Mg3Zn2CdS3Se3 (P31m), -1.2% uniaxial strain along [0001] by HSE06@PBE => theoretical E$_g$ (direct) 2.871 eV
Cu2ZnSnSe4 (I-42m), -2.4% biaxial strain in the (110) plane by HSE03 => theoretical E$_g$ (direct) 0.330 eV [experiment: unstrained Cu2ZnSnSe4 (tetragonal (kesterite or stannite), I-4): band gap 0.95 eV (300 K, spectroscopic ellipsometry)]
orthorhombic PbRbI$_2$Br (Pmmm), p = 1.5 GPa, initial space group Pmmm by HSE06@PBE => theoretical E$_g$ (direct) 2.733 eV
orthorhombic ordered Sn$_{0.5}$Si$_{0.5}$O$_2$ (Cmmm) by WC => theoretical E$_g$ (direct) 2.076 eV